First-principles data

DFT (PBEsol) run on Ga3InP3As in P3m1, No. 156 finished: elastic modulus C33 = 165.5 GPa, elastic modulus C44 = 34.95 GPa, Poisson's ratio (Hill) = 0.258, hardness (Vickers, empirical estimate) = 6.493 GPa, v_L (polycrystal) = 5.335 km/s, polycrystalline transverse sound velocity = 3.045 km/s
WC run on Bi2Mg2Ca in P-3m1, No. 164, uniaxial strain ε = -4.5% along [11-20] finished: volume per atom = 29.3 Å3/atom; vs measured: unstrained Bi2Mg2Ca (P-3m1): volume 29.76 Å³/atom (diffraction)
hybrid DFT (HSE06) run on AlGaAsSb in Pmm2, No. 25 (remark: doubtful: the step to a band edge, which was taken from another method's bands, may not hold here) finished: calculated minimum direct band gap = 1.054 eV
DFT (r2SCAN) run on AlGa2LuS6 in R3, No. 146 finished: calculated energy gap = 1.50 eV
PET-MAD-S 1.6 (machine-learned potential) run on TaWGe2Si2 in P4mm, No. 99 (remark: without LO-TO splitting) finished: highest-frequency Γ mode without LO–TO splitting = 336 1/cm
DFT (r2SCAN) run on BiSi3 in Im-3m, No. 229, (001)-plane biaxial strain: +1% finished: average DOS within approximately ±0.2 eV of the Fermi level = 0.533 states/eV per atom, strain energy = 2.340 meV atom⁻¹, average of the two in-plane principal stresses (tension taken as positive) = 1.895 GPa
MACE-MPA-0 (machine-learned potential) run on Fe3PtNi8 in Pmmm, +3% biaxial strain in the (001) plane finished: strain energy = 16.35 meV atom⁻¹, average of the two in-plane principal stresses (tension taken as positive) = 6.902 GPa
DFT (PBE) run on Cd3SSeTe in I4mm finished: average DOS within approximately ±0.2 eV of the Fermi level = 0.148 states/eV per atom
PW91 run on wurtzite GaP in P63mc, No. 186 (remark: without LO-TO splitting) finished: highest-frequency Γ mode without LO–TO splitting = 358 1/cm; vs measured: GaP (zincblende, F-43m): highest zone-centre phonon 365 cm⁻¹ (quoted experimental phonon frequency)
PBE+D3(BJ) run on TiPtS2Se2 in P2/m finished: formation energy per atom = -0.75 eV/atom
DFT (PBEsol) run on SnS2, atomically thin sheet finished: calculated minimum direct band gap = 1.803 eV
DFT (PBE) run on Co8Si3Ge in Pm, No. 6, (001)-plane biaxial strain: +1% finished: lattice parameter a = 4.980 Å, lattice constant b = 3.774 Å, length of lattice vector c = 7.029 Å, mass density = 7.899 g/cm^3, average nearest-neighbor distance = 2.327 Å, minimum distance from Ge to its nearest neighbors = 2.344 Å
DFT (PBE) run on TiZrGe2 in R-3m, No. 166, uniaxial strain ε = -0.8% along [0001] finished: average DOS within approximately ±0.2 eV of the Fermi level = 0.264 states/eV per atom, strain energy = 0.157 meV atom⁻¹, uniaxial stress (tension positive) = -0.254 GPa
DFT (PBE) run on Fe2GaSb in P21, -1.6% biaxial strain in the (001) plane finished: distance from Sb to its farthest first-shell neighbor = 3.099 Å, strain perpendicular to the (001) plane = 1.459 %
DFT (LDA) run on Bi6AlIn5 in P-4m2, No. 115 (remark: doubtful) finished: average DOS within approximately ±0.4 eV of the Fermi level = 0.220 states/eV per atom
DFT (PBEsol) run on TiSi2O6 in C222, No. 21, (001)-plane biaxial strain: +2% finished: volume per atom = 16.0 Å3/atom
DFT (PBEsol) run on tetragonal Ruddlesden-Popper Hf2Sr3O7 in I4/mmm, No. 139 finished: hole effective mass (harmonic mean over directions) = 1.349 m₀
DFT (PBEsol) run on NbTaSc2O8 in C2, No. 5 finished: m_e* = 2.06 m₀
SevenNet-l3i5 (machine-learned potential) run on In2Ti3Zr3C2 in Pmmm, No. 47 finished: volume per atom = 17.1 Å3/atom
DFT (PBE) run on Zr3Mn4Si6 in I4/mmm, No. 139 finished: volume per atom = 15.2 Å3/atom; vs measured: Zr3Mn4Si6 (P42/mbc): volume 14.41 Å³/atom (diffraction)
r2SCAN+rVV10 run on Fe2SbPSe6, atomically thin sheet, under an in-plane biaxial strain of +6% (remark: doubtful) finished: valence band maximum below the vacuum level = 4.88 eV
DFT (PBEsol) run on fluorite-type PtSn2 in Fm-3m finished: average DOS within approximately ±0.2 eV of the Fermi level = 0.345 states/eV per atom, Voigt–Reuss–Hill shear modulus = 26.91 GPa, Young's modulus (Voigt–Reuss–Hill average) = 74.46 GPa, elastic modulus C11 = 149.9 GPa, elastic modulus C12 = 84.67 GPa, elastic modulus C44 = 23.67 GPa
B3PW91 run on 1T-HfSe2 finished: calculated energy gap = 1.46 eV; vs measured: band gap 1.1 eV
DFT (PBEsol) run on PtTiSi in Pnma, No. 62, (010)-plane biaxial strain: -2% finished: strain energy = 12.66 meV atom⁻¹, average of the two in-plane principal stresses (tension taken as positive) = -7.153 GPa